Compound & Space group & System & Functional & Remark & Result & lab value \\
\hline
orthorhombic HfWTi$_2$O$_8$ & Pmmm & biaxial ε$_∥$ = +0.8%, (001) plane & DFT (PBEsol) & - & unit-cell parameter a 3.041 angstrom; cell length b 6.654 angstrom; lattice parameter c 6.708 angstrom; ρ 7.170 g cm⁻³; mean nearest-neighbour distance 1.994 angstrom; minimum first-shell distance around W 1.970 angstrom & - \\
tetragonal Fe$_6$PdPt & P4/mmm & - & PET-OMat-S (machine-learned potential) & - & formation energy per atom 0.0 eV atom⁻¹ & - \\
ordered InTe$_{0.5}$Se$_{0.5}$ & - & freestanding sheet & DFT-LDA & - & harmonic mean of the directional hole effective masses 0.204 m_e; average in-plane Young's modulus of the sheet 48.06 N/m & - \\
rocksalt scandium nitride & Fm$\bar{3}$m & - & r2SCAN meta-GGA & - & average volume per atom 11 Å^3/atom & volume 10.94 Å³/atom (diffraction) \\
hexagonal HfMn & P$\bar{6}$m2 & - & DFT (PBEsol) & not the ground state & DOS within ~0.2 eV of E$_F$ 0.902 states/eV per atom; Fermi-surface average of v$_F$ 2.802 10⁵ m/s; spin polarization near the Fermi level -10.10 %; largest single-site spin moment (m$_{max}$) 3.342 Bohr magnetons & - \\
GaB3N2P2 & P3m1 & - & rev-vdW-DF2 & - & formation energy per atom 0.1 eV atom⁻¹ & - \\
trigonal CdHgSTe & P3m1 & biaxial ε$_∥$ = +2%, (0001) plane & DFT (PBEsol) & - & unit-cell parameter a 4.460 angstrom; lattice parameter c 7.056 angstrom; ρ 6.457 g cm⁻³; mean nearest-neighbour distance 2.621 angstrom; minimum first-shell distance around Te 2.779 angstrom; maximum first-shell bond length around tellurium 2.814 angstrom & - \\
trigonal NiCuIn & P3m1 & at 15 GPa & RPBE & - & theoretical band gap E$_g$ 0.0 eV & - \\
cubic PdCd$_3$ & Pm$\bar{3}$m & - & r2SCAN meta-GGA & - & stiffness matrix element C44 44.32 GPa; Voigt-Reuss-Hill Poisson ratio ν$_{VRH}$ 0.372; polycrystalline longitudinal elastic wave velocity v$_l$ 3.623 km s⁻¹; polycrystalline shear wave velocity 1.637 km s⁻¹; Debye temperature derived from elastic moduli 207.7 K & - \\
tetragonal InNaS & P4/mmm & - & DFT (PBE) & - & stiffness matrix element C13 -1.43 GPa; stiffness matrix element C33 99.96 GPa; stiffness matrix element C44 7.04 GPa; Voigt-Reuss-Hill Poisson ratio ν$_{VRH}$ 0.249; polycrystalline longitudinal elastic wave velocity v$_l$ 3.449 km s⁻¹; polycrystalline shear wave velocity 1.995 km s⁻¹ & - \\
Ge4SSe2Te & Pm & - & rev-vdW-DF2 & doubtful & effective mass of electrons 0.25 m_e & - \\
V₂WCN₂ & Amm2 & biaxially strained by +1.5% in the (001) plane & DFT (PBEsol) & - & theoretical band gap E$_g$ 0.0 eV & - \\
orthorhombic ZnSnPSb & I2$_1$2$_1$2$_1$ & - & DFT (PBEsol) & - & bulk modulus B$_0$ 58 GPa & - \\
Sr2CrCoO6 & P4/mmm & - & PET-OMat-S (machine-learned potential) & - & bulk modulus B$_0$ 127 GPa & - \\
cubic MnFePt$_6$ & Fm$\bar{3}$m & - & AM05 & doubtful: it includes the strain energy of another functional's geometry & formation energy per atom -0.2 eV atom⁻¹ & - \\
trigonal ordered ZnS$_{0.5}$Se$_{0.5}$ & P3m1 & - & DFT (PBE) & - & harmonic mean of the directional hole effective masses 0.321 m_e & - \\
Hf4S7Se & P3m1 & - & PBE+D3(BJ) & - & theoretical lowest direct bandgap 1.327 eV & - \\
Cd4S2SeTe & Cm & -3% biaxial strain in the (001) plane & r2SCAN meta-GGA & - & effective mass of electrons 0.12 m_e & - \\
tetragonal PbAl$_2$ZrO$_6$ & P4/mmm & - & DFT (PBE) & - & effective mass of electrons 0.71 m_e & - \\
rhombohedral GaInAsSb & R3m & [0001] axis strained uniaxially by +3% & DFT-LDA & - & frequency of the lowest Γ-point optical mode (negative values denote imaginary frequencies) 46.08 cm-1 & - \\
trigonal ordered Sn$_{0.375}$Si$_{0.125}$Ge$_{0.5}$ & P3m1 & -1.5% biaxial strain parallel to (11$\bar{2}$0), zero out-of-plane strain & DFT (PBE) & - & mean nearest-neighbour distance 2.546 angstrom; minimum first-shell distance around Ge 2.439 angstrom; maximum first-shell bond length around germanium 2.641 angstrom & - \\
AuCuSn2 & P-3m1 & -3.6% uniaxial strain along [0001] & DFT (PBE) & - & DOS within ~0.2 eV of E$_F$ 0.337 states/eV per atom; Fermi-surface average of v$_F$ 11.36 10⁵ m/s; ΔE vs. the undeformed cell 11.19 meV per atom; uniaxial tensile stress (negative in compression) -4.942 GPa & - \\
hcp V & P63/mmc & - & DFT (PBE) & - & average volume per atom 14 Å^3/atom & V (Im-3m): volume 13.88 Å³/atom (diffraction) \\
monoclinic VMo$_3$Te$_2$S$_6$ & Pm & - & r2SCAN meta-GGA & - & DOS within ~0.4 eV of E$_F$ 0.345 states/eV per atom & - \\
monoclinic zinc metastannate (ZnSnO$_3$) & C2/m & [001] axis strained uniaxially by +1.5% & HSE06@PBE & - & theoretical lowest direct bandgap 2.389 eV & unstrained ZnSnO3 (R-3): band gap 3.7 eV (powder, optical absorption) \\
tetragonal Ba$_3$ZrSn$_2$O$_9$ & P4/mmm & - & HSE06@PBE & - & theoretical band gap E$_g$ 3.1 eV & - \\
tetragonal PdPbBi & I4mm & biaxial ε$_∥$ = +1.5%, (001) plane & r2SCAN meta-GGA & - & D(E$_F$) 0.404 states/eV per atom; Fermi-surface average of v$_F$ 9.080 10⁵ m/s & - \\
PbSnCl4 & R-3m & - & DFT (PBE) & - & frequency of the lowest Γ-point optical mode (negative values denote imaginary frequencies) -32.03 cm-1 & - \\
tetragonal NaBiTe$_2$ & I4$_1$/amd & [110], [001] shear strain component = +2.25% & HSE06 hybrid DFT & doubtful: the cells may differ in a second way, such as a distortion that only some of them made, so their differences needn't come from the stated change & theoretical band gap E$_g$ 0.9 eV & - \\
ScY2InO6 & R3 & - & DFT (PBE) & - & effective mass of electrons 0.49 m_e & - \\
rhombohedral TaNiSi$_4$ & R$\bar{3}$m & - & MACE-MPA-0 (machine-learned potential) & - & frequency of the lowest Γ-point optical mode (negative values denote imaginary frequencies) 105.3 cm-1 & - \\
orthorhombic In$_2$AlN$_3$ & Cmc2$_1$ & - & DFT (PBE) & - & average volume per atom 14 Å^3/atom & - \\